Computed values

optB88-vdW gives Eu (Im-3m, cubic) a V/N of 39 Å3/atom.
vdW-DF-cx gives CeClMoO$_4$ (Pc, monoclinic) a formation energy from the elements of -2.6 eV atom⁻¹.
r²SCAN+rVV10 predicts that InNbO$_4$ (P2/c, monoclinic) has an orientation-averaged shear modulus G of 68.9 GPa, an orientation-averaged Young's modulus of 184 GPa, an effective isotropic Poisson ratio of 0.334, a c$_{11}$ of 274 GPa, a c$_{12}$ of 156 GPa and a c$_{13}$ of 158 GPa.
DFT (r2SCAN) gives AlCu$_2$Mn Heusler alloy a magnetic moment per atom of 0.9 μ_B/atom. Experimentally, it has a net moment of 0.9 μB/atom (roughly, at 4 K, by vibrating-sample magnetometry, on single crystals).
r²SCAN+rVV10, corrected for spin-orbit coupling gives HgTe (F-43m) a formation energy from the elements of -0.2 eV atom⁻¹. When it is measured, the formation enthalpy is -33.9 kJ/mol (298 K).
HSEsol predicts that Ag6Mo10O33 (P-1) (remark: it relaxed far from the starting structure; of the electrons alone, at long wavelengths) has an index of refraction of 2.06 and a birefringence of 0.188.
vdW-DF3-opt2 gives GdO$_4$V (I4$_1$/amd, tetragonal) a formation energy from the elements of -3.2 eV atom⁻¹.
revPBE predicts that Ce3Al (P63/mmc) has a V/N of 27 Å3/atom. Measurements on it find a volume of 29.27 Å³/atom (diffraction).
AM05 gives Ag5IO6 (R-3c) a cell length a of 5.859 Å and a cell parameter along the c axis of 32.631 Å. As measured, Ag5IO6 (R-3c) has a = 5.937, c = 32.147 Å (diffraction).
OFR2 gives CdP4 (P21/c) a computed E$_{gap}$ of 0.4 eV. In experiments on CdP4 (P21/c), the band gap is 1.15 eV (monoclinic, polycrystal, thermal gap from electrical measurements, resistivity and Hall constant).
MS2 predicts that Rb4Ge(P2S6)2 (C2/c) has a formation energy from the elements of -0.8 eV atom⁻¹.
MS2 gives FeKO$_2$ (Pbca, orthorhombic) a spin moment per Fe atom of 3.41 Bohr magnetons. As measured, FeKO2 (Pbca) has an ordered moment of 3.91 μB (for Fe, neutron powder diffraction).